Calculated properties

According to HSE06 hybrid DFT, V5Ir4Pt (P4/mmm, tetragonal) has a computed band gap of 0.00 eV. According to HSE06 hybrid DFT, the (10-10) surface of K2HfH6 (P-62m) (10.9 Å film) has a computed band gap of 3.94 eV. According to HSE06+D3, a nanosheet of PbCdI4 (C2/m, monoclinic) (1 layer) has a computed band gap of 3.19 eV. At the GGA-PBEsol level, Co3GaIn3 (R-3m, rhombohedral) shows a computed band gap of 0.00 eV. According to HISS, RbCl2 (I4/mmm, tetragonal) has a computed band gap of 4.89 eV. At the HISS+SOC level, the (1 0 0) surface of PbB2Se4 (I422, tetragonal) (11.1 Å film) shows a computed band gap of 1.69 eV. At the GGA-PBEsol level, the (001) surface of BaCu2Se2 (Pnma) (10.6 Å film) (remark: doubtful: this method may have relaxed the cell to another structure than the given one) shows a computed band gap of 0.76 eV. As measured, bulk BaCu2Se2 (Pnma) has a band gap of 1.8 eV (powder, 295 K, diffuse reflectance). At the SCAN+rVV10 level, the (0 1 0) surface of ordered CdS0.4Se0.4Te0.2 (Cm, monoclinic) (8.6 Å film) shows a computed band gap of 1.79 eV.